Computed values

Nb2CN [Pmm2] (+2% biaxial strain in the (100) plane) was studied in DFT (r2SCAN), where its average volume per atom equals 11.6 Å3/atom.
Within DFT-PBEsol, AgTaO₃ [R-3c, No. 167] is found to have an average volume per atom of 12.0 Å3/atom. When AgTaO3 (R3c) is measured, the volume is 12.10 Å³/atom (diffraction).
Within PBE+D3(BJ), MgGeO₂ [P4mm, No. 99] is found to have an average volume per atom of 14.8 Å3/atom.
BaMnSb₂ [I4/mmm, No. 139] (-0.75% [110] uniaxial strain) was studied in DFT (r2SCAN), where its average volume per atom equals 30.9 Å3/atom. In the lab, unstrained BaMnSb2 (I4/mmm) shows a volume of 31.22 Å³/atom (diffraction).
Within PW91, CdHg₃SeTe₃ [P4/mmm, No. 123] is found to have an average volume per atom of 27.6 Å3/atom.
6H-GeC (initial structure: P63mc, variant 2) was studied in DFT (LDA), where its average volume per atom equals 11.6 Å3/atom.
Na2WO4 [Fd-3m] (-3% uniaxial strain along [111]) was studied in DFT (r2SCAN), where its average volume per atom equals 13.2 Å3/atom. Measurements on unstrained Na2WO4 (Fd-3m) find a volume of 13.59 Å³/atom (298 K, diffraction).
Fe₂OSeI₂ [P4mm, No. 99] was studied in SevenNet-0 (machine-learned potential), where its average volume per atom equals 23.0 Å3/atom.
Na₃Bi₂ [C2/c, No. 15] (+2.4% [100] uniaxial strain) was studied in SevenNet-l3i5 (machine-learned potential), where its average volume per atom equals 31.9 Å3/atom.
YScIn₂N₄ [P4/mmm, No. 123] was studied in PET-OMAD-S (machine-learned potential), where its average volume per atom equals 12.7 Å3/atom.
La₂TiCoS₆ [Fm-3m, No. 225] was studied in DFT-PBEsol, where its average volume per atom equals 18.9 Å3/atom.
Within PBE+U, NaGeVO₄ [Pnma, No. 62] is found to have an average volume per atom of 12.0 Å3/atom.
Within DFT-PBEsol, Ge₂N₂O [Cmc2₁, No. 36] ((001)-plane biaxial strain: -0.8%) is found to have an average volume per atom of 13.6 Å3/atom. In experiments on unstrained Ge2N2O (Cmc21), the volume is 13.68 Å³/atom (diffraction).
layered Li₂MnO₃ (at 12 gigapascals) was studied in DFT (LDA), where its average volume per atom equals 7.2 Å3/atom. In experiments on Li2MnO3 (C2/m) at ambient pressure, the volume is 8.24 Å³/atom (diffraction).
YPd₂Si₂ [I4/mmm, No. 139] was studied in vdW-DF-cx, where its average volume per atom equals 16.8 Å3/atom.
Within DFT-PBEsol, CSi5 [P3m1] is found to have an average volume per atom of 16.6 Å3/atom.